Simulation summary

formula; space group; theory; calculated energy band gap [eV]; experimental value
CaZn₂N₂; P3̄m1; HSE06 hybrid DFT; 1.87; band gap 1.98 eV (trigonal, isostructural to CaMg2N2, ceramic, 10 K, photoluminescence)